{"compound": "Zr6CuSn", "space_group": "Pm-3, No. 200", "system": "[111] axis strained uniaxially by +2%", "method": "r2SCAN-L", "computed band gap [eV]": 0.00}
{"compound": "neptunium nitride (NpN)", "space_group": "P63/mmc, No. 194", "method": "r2SCAN", "remark": "doubtful; without LO-TO splitting", "highest zone-center phonon [cm-1]": 321}
{"compound": "Rh2Cu", "space_group": "P2/m", "method": "PBEsol", "density [g/cm³]": 11.51, "mean distance to the nearest neighbour [Å]": 2.587, "lattice constant a [Å]": 4.566, "lattice constant b [Å]": 2.648, "lattice constant c [Å]": 6.427, "β of the conventional cell [°]": 90.08}
{"compound": "W3Se2Te4", "space_group": "P-6m2, No. 187", "method": "LDA", "remark": "doubtful: it includes the strain energy of another functional's geometry", "formation energy [eV/atom]": -0.23}
{"compound": "NbV3Se6Te2", "space_group": "P3m1, No. 156", "system": "lattice parameters set to NbZr3Se6Te2 values", "method": "optPBE-vdW", "magnetic moment [μB/atom]": 0.32}
{"compound": "rock-salt indium(III) nitride", "method": "r2SCAN", "remark": "without LO-TO splitting", "highest zone-center phonon [cm-1]": 284, "lab value": "InN (F-43m): highest zone-centre phonon = 457 cm⁻¹ (film, Raman scattering)"}
{"compound": "Na4WO5", "space_group": "I4, No. 79", "method": "DD-PBE0", "computed smallest direct gap [eV]": 6.879}
{"compound": "AuBi", "space_group": "P63/mmc, No. 194", "method": "PBEsol", "bulk modulus [GPa]": 91}